When ZrO2 (phase not stated) is measured, the electron affinity is 2.4 eV.
Task: estimate the DFT-PBE result for the (100) surface of ZrO2 [Pca21] (8.0 Å film).
Answer: EA 3.40 eV

Q: What does LAK give for the (112̄0) face of lanthanum yttriate (LaYO₃) [P3̄m1] (slab thickness = 7.5 Å)?
A: The E_vac − E_VBM is 4.38 eV.

Q: What does DFT-HSE06 give for a (101̄0)-oriented film of niobium(III) nitride (NbN) (approximately 10 Å thick, with Mo on the outermost Nb sites)?
A: The maximum site-projected spin moment is 1.176 μB.

Task: estimate the DFT-PBEsol result for the Li_Ag defect in AgCuAl₃ [P3m1] (on 1 of 6 sublattice sites).
Answer: DOS near E_F (about ±0.4 eV) 0.304 states/eV per atom

Task: estimate the PBE+D3(BJ) result for a sheet of Janus PtSSe [P3m1] (1 layer).
Answer: cleaving energy 0.65 J/m²

Task: estimate the DFT-PBEsol result for the Ge_Al defect (site 2 of 3) in GaAl₆ [R3̄m] (on 1 of 24 sublattice sites).
Answer: lattice parameter a 2.865 Å, lattice parameter c 48.40 Å, average nearest-neighbor distance at the 12-coordinate dopant site 2.862 Å and relative variation of the volume per atom 0.323 %

Task: estimate the HSE06@PBE result for the Sb_Be defect in beryllium dibromide (BeBr₂) [C2/c] (on 1 of 10 sublattice sites).
Answer: calculated widest band gap in the vicinity of the Fermi level 2.007 eV, calculated energy of the lowest unoccupied state relative to the highest occupied state 1.753 eV, net spin magnetisation per cell 1 μB and maximum site-projected spin moment 0.313 μB

Q: What does DFT-PBEsol give for the (101̄0) face of wurtzite indium mononitride [P6₃mc] (slab thickness = 9.3 Å) (remark: doubtful: it includes the strain energy of another functional's geometry)?
A: The surface energy is 1.36 J/m².

In the lab, TiPt (Pm-3m) shows a volume of 16.26 Å³/atom (diffraction).
Task: estimate the DFT-PBE result for B19 TiPt [Pmma].
Answer: volume 15.7 A^3/atom

Task: estimate the DFT-PBE result for a sheet of SnSTe (remark: doubtful).
Answer: work function φ 5.51 eV

Task: estimate the DFT-PBEsol result for Ga2SbP [P-4m2].
Answer: incompressibility 65 GPa

Task: estimate the HSE06@PBE result for HCdOCl [P6₃mc].
Answer: calculated VBM–CBM gap 3.92 eV

Task: estimate the DFT-PBEsol result for the Cl_O defect (6-fold site) in Sr₂HfRuO₆ [I4/m] (16.7% Cl doping).
Answer: net spin magnetisation per cell 0.847 μB and maximum site-projected spin moment 0.612 μB

Task: estimate the DFT-PBEsol result for Pt₉Ga₂Sn [P3̄m1].
Answer: formation energy -0.44 eV per atom

Q: What does DFT-PBEsol give for Ti₂Cr₆CN₃ [C2]?
A: The volume is 10.1 A^3/atom.

Task: estimate the PW91 result for the (100) face of Hg₂MgS₂Se [I4̄m2] (slab thickness = 6.3 Å).
Answer: E_vac − E_VBM 5.45 eV